Simulation summary

We ran SevenNet-l3i5 (machine-learned potential) on FeTi5 (C2/m) and found that its isotropic shear modulus μ (Hill approximation) is 20.94 GPa, its aggregate Young's modulus Y (VRH) is 59.30 GPa, its Poisson's ratio (Hill) is 0.416, its polycrystalline P-wave velocity is 5.311 km s⁻¹, its polycrystalline shear wave velocity is 2.011 km s⁻¹ and its Debye temperature from elastic wave velocities is 270.8 K.

When OsMn4Ge (Cmmm) is calculated with MACE-MPA-0 (machine-learned potential), the isotropic shear modulus μ (Hill approximation) is 87.83 GPa, the aggregate Young's modulus Y (VRH) is 227.3 GPa, the Poisson's ratio (Hill) is 0.294, the polycrystalline P-wave velocity is 5.213 km s⁻¹, the polycrystalline shear wave velocity is 2.815 km s⁻¹ and the Debye temperature from elastic wave velocities is 408.0 K.

When Ni5Fe4 (I4/mmm) is calculated with MACE-MPA-0 (machine-learned potential) (remark: doubtful: the cell is unstable against strain in DFT), the isotropic shear modulus μ (Hill approximation) is 77.75 GPa, the aggregate Young's modulus Y (VRH) is 204.0 GPa, the elastic stiffness constant C11 is 302.1 GPa, the elastic stiffness constant C12 is 85.13 GPa, the elastic stiffness constant C13 is 154.7 GPa and the elastic stiffness constant C33 is 235.4 GPa.

When Nb4CoNi3Si4 (Pm) is calculated with MACE-MPA-0 (machine-learned potential), the isotropic shear modulus μ (Hill approximation) is 106.8 GPa, the aggregate Young's modulus Y (VRH) is 275.1 GPa, the Poisson's ratio (Hill) is 0.288, the polycrystalline P-wave velocity is 6.999 km s⁻¹, the polycrystalline shear wave velocity is 3.821 km s⁻¹ and the Debye temperature from elastic wave velocities is 531.5 K.

We ran SevenNet-0 (machine-learned potential) on Hf5C4S (R-3m) and found that its isotropic shear modulus μ (Hill approximation) is 110.7 GPa, its aggregate Young's modulus Y (VRH) is 282.9 GPa, its elastic stiffness constant C11 is 363.8 GPa, its elastic stiffness constant C12 is 123.9 GPa, its elastic stiffness constant C13 is 142.9 GPa and its elastic stiffness constant C33 is 358.2 GPa.

We ran SevenNet-0 (machine-learned potential) on hafnium germanate (Pc) and found that its isotropic shear modulus μ (Hill approximation) is 81.09 GPa, its aggregate Young's modulus Y (VRH) is 212.3 GPa, its Poisson's ratio (Hill) is 0.309, its polycrystalline P-wave velocity is 6.011 km s⁻¹, its polycrystalline shear wave velocity is 3.159 km s⁻¹ and its Debye temperature from elastic wave velocities is 476.8 K.

We ran PET-OMat-S (machine-learned potential) on W3HfC2N2 (R-3m) and found that its isotropic shear modulus μ (Hill approximation) is 84.86 GPa, its aggregate Young's modulus Y (VRH) is 233.5 GPa, its elastic stiffness constant C11 is 418.4 GPa, its elastic stiffness constant C12 is 294.5 GPa, its elastic stiffness constant C13 is 245.0 GPa and its elastic stiffness constant C33 is 419.2 GPa.

When Hg3ZnTe4 (Amm2) is calculated with Stillinger-Weber (force field), the isotropic shear modulus μ (Hill approximation) is 15.89 GPa, the aggregate Young's modulus Y (VRH) is 42.66 GPa, the Poisson's ratio (Hill) is 0.342, the polycrystalline P-wave velocity is 2.959 km s⁻¹, the polycrystalline shear wave velocity is 1.449 km s⁻¹ and the Debye temperature from elastic wave velocities is 152.1 K.

We ran DFT (PBEsol) on SnCsH (P21/m) and found that its isotropic shear modulus μ (Hill approximation) is 5.82 GPa, its aggregate Young's modulus Y (VRH) is 15.06 GPa, its Poisson's ratio (Hill) is 0.294, its polycrystalline P-wave velocity is 2.145 km s⁻¹ and its polycrystalline shear wave velocity is 1.159 km s⁻¹.

We ran rev-vdW-DF2 on TeAsI (C2/m) and found that its isotropic shear modulus μ (Hill approximation) is 7.78 GPa, its aggregate Young's modulus Y (VRH) is 20.78 GPa, its relative energy vs. the P3m1 polymorph is 12.61 meV atom⁻¹, its Poisson's ratio (Hill) is 0.336 and its directionally averaged hole effective mass (harmonic mean) is 0.717 m0.

We ran DFT (PBEsol) on cubic barium titanium oxide and found that its isotropic shear modulus μ (Hill approximation) is 116.4 GPa, its aggregate Young's modulus Y (VRH) is 287.2 GPa, its elastic stiffness constant C11 is 319.0 GPa, its elastic stiffness constant C12 is 110.0 GPa and its elastic stiffness constant C44 is 125.1 GPa. Experiment gives it a Young's modulus of 120 GPa (cubic, ceramic, above Tc), a C11 of 214 GPa (cubic), a C12 of 140 GPa (cubic) and a C44 of 108 GPa (cubic, single crystal, paraelectric phase). Experiment gives BaTiO3 (P4mm) a shear modulus of 38 GPa (ceramic, 298 K, about 99% dense, ultrasonic).

We ran PET-OMAD-S (machine-learned potential) on Al5InAs4P2 (P3m1) and found that its isotropic shear modulus μ (Hill approximation) is 34.92 GPa, its aggregate Young's modulus Y (VRH) is 89.91 GPa, its elastic stiffness constant C11 is 121.1 GPa, its elastic stiffness constant C12 is 52.94 GPa, its elastic stiffness constant C13 is 36.09 GPa and its elastic stiffness constant C33 is 141.7 GPa.

When GaCo4Ni3 (P4/mmm) is calculated with MACE-MPA-0 (machine-learned potential), the isotropic shear modulus μ (Hill approximation) is 85.03 GPa, the aggregate Young's modulus Y (VRH) is 221.9 GPa, the elastic stiffness constant C11 is 276.0 GPa, the elastic stiffness constant C12 is 172.3 GPa, the elastic stiffness constant C13 is 149.1 GPa and the elastic stiffness constant C33 is 227.9 GPa.

We ran r2SCAN meta-GGA on ordered BeSiP1.5Sb0.5 (C2) (on the lattice of Be2Si2P3As) and found that its isotropic shear modulus μ (Hill approximation) is 71.65 GPa, its aggregate Young's modulus Y (VRH) is 177.5 GPa, its Poisson's ratio (Hill) is 0.239, its polycrystalline P-wave velocity is 7.741 km s⁻¹ and its polycrystalline shear wave velocity is 4.535 km s⁻¹.

When Cd5HgS5Se (Cm) is calculated with PET-OMat-S+D3(BJ) (machine-learned potential), the isotropic shear modulus μ (Hill approximation) is 15.23 GPa, the aggregate Young's modulus Y (VRH) is 41.94 GPa, the Poisson's ratio (Hill) is 0.376, the polycrystalline P-wave velocity is 3.790 km s⁻¹, the polycrystalline shear wave velocity is 1.687 km s⁻¹ and the Debye temperature from elastic wave velocities is 191.6 K.

We ran DFT (PBEsol) on ordered Hg0.75Zn0.25Se0.75Te0.25 (Pmm2) and found that its isotropic shear modulus μ (Hill approximation) is 16.25 GPa, its aggregate Young's modulus Y (VRH) is 44.08 GPa, its Poisson's ratio (Hill) is 0.356, its polycrystalline P-wave velocity is 3.122 km s⁻¹, its polycrystalline shear wave velocity is 1.474 km s⁻¹ and its Debye temperature from elastic wave velocities is 161.4 K.

We ran PET-OMat-S (machine-learned potential) on IrPt5Cu4 (P4/mmm) and found that its isotropic shear modulus μ (Hill approximation) is 72.14 GPa, its aggregate Young's modulus Y (VRH) is 193.1 GPa, its elastic stiffness constant C11 is 330.4 GPa, its elastic stiffness constant C12 is 125.5 GPa, its elastic stiffness constant C13 is 165.6 GPa and its elastic stiffness constant C33 is 229.7 GPa.

When Cd3BeS2Te2 (R3m) is calculated with DFT (PBEsol), the isotropic shear modulus μ (Hill approximation) is 17.96 GPa, the aggregate Young's modulus Y (VRH) is 48.44 GPa, the elastic stiffness constant C11 is 79.06 GPa, the elastic stiffness constant C12 is 37.93 GPa, the elastic stiffness constant C13 is 36.82 GPa and the elastic stiffness constant C33 is 101.2 GPa.

We ran PET-OMAD-S (machine-learned potential) on Hg2Cd2S2TeSe (Cm) (Cm order) and found that its isotropic shear modulus μ (Hill approximation) is 14.02 GPa, its aggregate Young's modulus Y (VRH) is 38.52 GPa, its highest Gamma-point phonon wavenumber of the calculated cell is 268.6 cm-1, its energy relative to the R3m ordering is -11.25 meV atom⁻¹, its Poisson's ratio (Hill) is 0.373 and its polycrystalline P-wave velocity is 3.236 km s⁻¹.

We ran EAM (force field) on Ni2Co5 (C2/m) and found that its isotropic shear modulus μ (Hill approximation) is 67.86 GPa, its aggregate Young's modulus Y (VRH) is 180.6 GPa, its Poisson's ratio (Hill) is 0.331, its polycrystalline P-wave velocity is 5.517 km s⁻¹, its polycrystalline shear wave velocity is 2.774 km s⁻¹ and its Debye temperature from elastic wave velocities is 415.4 K.

When RuFeNb6 (Pm-3) is calculated with PET-OMat-S (machine-learned potential), the isotropic shear modulus μ (Hill approximation) is 71.96 GPa, the aggregate Young's modulus Y (VRH) is 192.4 GPa, the elastic stiffness constant C11 is 349.4 GPa, the elastic stiffness constant C12 is 119.8 GPa, the elastic stiffness constant C44 is 52.14 GPa and the Poisson's ratio (Hill) is 0.337.

When Ir2Ti2Lu (I4/mmm) is calculated with PET-OMat-S (machine-learned potential), the isotropic shear modulus μ (Hill approximation) is 36.37 GPa, the aggregate Young's modulus Y (VRH) is 100.9 GPa, the elastic stiffness constant C11 is 186.4 GPa, the elastic stiffness constant C12 is 126.7 GPa, the elastic stiffness constant C13 is 124.2 GPa and the elastic stiffness constant C33 is 218.7 GPa.

When Ca7Bi3O2 (I4/mmm) is calculated with MACE-MPA-0 (machine-learned potential), the isotropic shear modulus μ (Hill approximation) is 28.50 GPa, the aggregate Young's modulus Y (VRH) is 68.94 GPa, the elastic stiffness constant C11 is 79.30 GPa, the elastic stiffness constant C12 is 25.15 GPa, the elastic stiffness constant C13 is 22.44 GPa and the elastic stiffness constant C33 is 60.70 GPa.

When Co6MoNb (P4/mmm) is calculated with MACE-MPA-0 (machine-learned potential), the isotropic shear modulus μ (Hill approximation) is 100.5 GPa, the aggregate Young's modulus Y (VRH) is 259.1 GPa, the elastic stiffness constant C11 is 303.4 GPa, the elastic stiffness constant C12 is 168.7 GPa, the elastic stiffness constant C13 is 155.9 GPa and the elastic stiffness constant C33 is 285.3 GPa.

When RhCrZr2 (Cmmm) is calculated with MACE-MPA-0 (machine-learned potential), the isotropic shear modulus μ (Hill approximation) is 45.95 GPa, the aggregate Young's modulus Y (VRH) is 122.7 GPa, the Poisson's ratio (Hill) is 0.335, the polycrystalline P-wave velocity is 4.802 km s⁻¹, the polycrystalline shear wave velocity is 2.394 km s⁻¹ and the Debye temperature from elastic wave velocities is 308.2 K.

We ran DFT (PBEsol) on barium tin oxide (R-3) and found that its isotropic shear modulus μ (Hill approximation) is 37.36 GPa, its aggregate Young's modulus Y (VRH) is 99.75 GPa, its elastic stiffness constant C11 is 187.3 GPa, its elastic stiffness constant C12 is 103.3 GPa and its elastic stiffness constant C13 is 60.43 GPa. When BaSnO3 (Pm-3m) is measured, the Young's modulus is 244 GPa (powder, ultrasonic pulse-echo). When BaSnO3 (cubic, Pm-3m) is measured, the shear modulus is 99.9 GPa (ceramic).

We ran PET-OMat-S (machine-learned potential) on RuCr3Ta2 (R-3m) and found that its isotropic shear modulus μ (Hill approximation) is 59.27 GPa, its aggregate Young's modulus Y (VRH) is 163.5 GPa, its elastic stiffness constant C11 is 309.8 GPa, its elastic stiffness constant C12 is 178.9 GPa, its elastic stiffness constant C13 is 190.6 GPa and its elastic stiffness constant C33 is 295.0 GPa.

When TaHf2TiO8 (C222) is calculated with MACE-MPA-0 (machine-learned potential) (remark: not the ground state), the isotropic shear modulus μ (Hill approximation) is 41.99 GPa, the aggregate Young's modulus Y (VRH) is 115.6 GPa, the Poisson's ratio (Hill) is 0.377, the polycrystalline P-wave velocity is 5.367 km s⁻¹, the polycrystalline shear wave velocity is 2.388 km s⁻¹ and the Debye temperature from elastic wave velocities is 337.6 K.

When Sn2In5 (C2/m) is calculated with MACE-MPA-0 (machine-learned potential) (remark: doubtful: it relaxed to a cell whose proportions differ from the given one's by over 8%), the isotropic shear modulus μ (Hill approximation) is 4.34 GPa, the aggregate Young's modulus Y (VRH) is 12.49 GPa, the Poisson's ratio (Hill) is 0.439, the polycrystalline P-wave velocity is 2.374 km s⁻¹, the polycrystalline shear wave velocity is 0.786 km s⁻¹ and the Debye temperature from elastic wave velocities is 88.32 K.

We ran PET-MAD-S 1.6 (machine-learned potential) on Mg2ZnHgTe4 (Aem2) and found that its isotropic shear modulus μ (Hill approximation) is 15.36 GPa, its aggregate Young's modulus Y (VRH) is 40.69 GPa, its highest Gamma-point phonon wavenumber of the calculated cell is 276.7 cm-1, its energy relative to the Pm ordering is 0.294 meV atom⁻¹, its Poisson's ratio (Hill) is 0.325 and its polycrystalline P-wave velocity is 3.363 km s⁻¹.

When Al3CoY3Si2 (P-62m) is calculated with SevenNet-0 (machine-learned potential), the isotropic shear modulus μ (Hill approximation) is 28.00 GPa, the aggregate Young's modulus Y (VRH) is 75.76 GPa, the elastic stiffness constant C11 is 109.0 GPa, the elastic stiffness constant C12 is 69.44 GPa, the elastic stiffness constant C13 is 68.73 GPa and the elastic stiffness constant C33 is 146.2 GPa.

We ran MACE-MPA-0 (machine-learned potential) on Ga2PdMn (P4/mmm) (remark: not the ground state) and found that its isotropic shear modulus μ (Hill approximation) is 24.92 GPa, its aggregate Young's modulus Y (VRH) is 69.55 GPa, its elastic stiffness constant C11 is 147.5 GPa, its elastic stiffness constant C12 is 72.82 GPa, its elastic stiffness constant C13 is 113.0 GPa and its elastic stiffness constant C33 is 123.6 GPa.